Calculated properties

Crystal	Space group	System	Theory	Volume [Å³ per atom]	lab value
hexagonal MoVS4	#187	-	PBE+D3(BJ)	16.9	-
beta-SrSi2	#141	-1.5% equibiaxial strain in (110)	DFT-PBE	22.5	unstrained SrSi2 (I41/amd): volume 22.63 Å³/atom (diffraction)